* ordered GaP0.25Sb0.75 (space group Cm), (001) in-plane biaxial strain of -2.4%: DFT-PBEsol mean atomic volume 25 A^3/atom
* Ti2Sn3S7Se3 (space group P3m1): r2SCAN+D3(BJ) mean atomic volume 22 A^3/atom
* Sn6SiO8 (space group F-43m), pressurized to 7.5 GPa: DFT-HSE06 mean atomic volume 16 A^3/atom; vs experimental value: Sn6SiO8 (P63mc) at ambient pressure: volume = 18.77 Å³/atom (diffraction)
* B3AlN3As (space group Cm): DFT-r2SCAN mean atomic volume 9 A^3/atom
* LiFeF6 (space group P312): MACE-MPA-0 (machine-learned potential) mean atomic volume 13 A^3/atom
* Cs2Cd2F4BrCl (space group I4mm): r2SCAN+D4 mean atomic volume 26 A^3/atom
* Ga2Se2Te (space group I41md), ε_[001] = -1%, uniaxial: DFT-PBEsol mean atomic volume 28 A^3/atom; vs experimental value: unstrained Ga2Se2Te (I41md): volume = 28.26 Å³/atom (diffraction)
* BaAuH3 (space group R3m): DFT (LDA) mean atomic volume 15 A^3/atom
* palladium monogermanide (PdGe) (space group P213), pressurized to 10 GPa: DFT-PBEsol mean atomic volume 14 A^3/atom; vs experimental value: PdGe (Pnma) at ambient pressure: volume = 15.75 Å³/atom (diffraction)
* Sc4SbTe4 (space group C2/m), ε_[001] = -3%, uniaxial: DFT-HSE06 mean atomic volume 27 A^3/atom
* LaTlSeTe (space group R3m): DFT-PBEsol mean atomic volume 33 A^3/atom
* SrScGa (space group P4/nmm): PET-MAD-S 1.6 (machine-learned potential) mean atomic volume 28 A^3/atom
* Sc2YGaN4 (space group R3m): PET-OMat-S (machine-learned potential) mean atomic volume 12 A^3/atom
* BaBi2S4 (space group R-3m): rVV10 mean atomic volume 28 A^3/atom
* RbK2TlI4 (space group P2/m): SevenNet-l3i5 (machine-learned potential) mean atomic volume 48 A^3/atom
* EuCa3Zn2 (space group P4mm): DFT-r2SCAN mean atomic volume 31 A^3/atom